Calculated properties

PET-OMat-S (machine-learned potential) gives ZrSi2O6 (C222) (at 2 GPa) a mean atomic volume of 17 Å3/atom.
PET-OMat-S (machine-learned potential) gives CsHgBr3 (I4/mcm) (at 0.5 GPa) a mean atomic volume of 36 Å3/atom. Experimentally, CsHgBr3 (P32) at ambient pressure has a volume of 37.04 Å³/atom (296 K, diffraction).
LDA predicts that Co2Si (P63/mmc) (at 6 GPa) has a density of states within about 0.2 eV of the Fermi energy of 0.863 states/eV per atom.
GGA-PBEsol predicts that Li4NH (I41/a) ((100) biaxial strain, ε = +1%) has a hole conductivity effective mass (directional harmonic mean) of 2.211 m_0, an elastic strain energy of 0.249 meV/atom and a ⟨σ_∥⟩ (tension positive) of 0.655 GPa.
GGA-PBEsol gives MnSe2 (Pa-3) a density of states within about 0.4 eV of the Fermi energy of 0.746 states/eV per atom, a spin polarisation near the Fermi level of -86.77 % and a largest atomic spin magnetic moment of 1.161 μ_B. Experiment gives MnSe2 (pyrite, Pa-3) an ordered moment of 5 μB (for Mn).
PET-OMat-S+D3(BJ) (machine-learned potential) predicts that 4H-ZnS (initial space group P63mc, form 2) has a formation energy per atom of -0.9 eV/atom. Measurements on ZnS (phase not stated) find a formation enthalpy of -205.98 kJ/mol (298.15 K).
r²SCAN gives Co2Ni (Cm) a density of states within about 0.2 eV of the Fermi energy of 0.822 states/eV per atom, a spin polarisation near the Fermi level of -69.70 % and a largest atomic spin magnetic moment of 1.894 μ_B.
GGA-PBE predicts that Co4MgGe (P-6m2) has a cell length a of 4.145 angstrom, a c of 4.926 angstrom, a calculated density of 7.537 g cm⁻³ and a mean nearest-neighbour distance of 2.412 angstrom.
PBE+D3(BJ) gives Sb2Se2Te (R3m) ((0001) biaxial strain, ε = +1.5%) a mean atomic volume of 28 Å3/atom. Experiment gives unstrained Sb2Se2Te (R3m) a volume of 28.79 Å³/atom (diffraction).
LDA gives a free-standing 2D crystal of ZrS2 (biaxially strained in plane by -1.5%) an ionization energy of 6.4 eV.
GGA-PBEsol predicts that HfW2TiO8 (Pm) has a theoretical VBM–CBM gap of 0.0 eV.
GGA-PBEsol gives rock salt CsCl (Fm-3m) (remark: without LO-TO splitting) a highest-frequency Γ mode without LO–TO splitting of 98 cm⁻¹. Measurements on CsCl (Pm-3m) find a highest zone-centre phonon of 101 cm⁻¹ (film, far-infrared transmission).
GGA-PBEsol predicts that InGaAlN3 (Cc) ((100) biaxial strain, ε = -1.2%) has a theoretical VBM–CBM gap of 1.7 eV.
HSE03 gives AgCrTe2 (P-3m1) a net magnetization of 0.8 μB per atom.
PBE+D3(BJ) predicts that Hf2SSeTe2 (Cm) ((100) biaxial strain, ε = -1%) has a mean atomic volume of 26 Å3/atom.
LDA gives GaB2P3 (I-4m2) a mean atomic volume of 14 Å3/atom.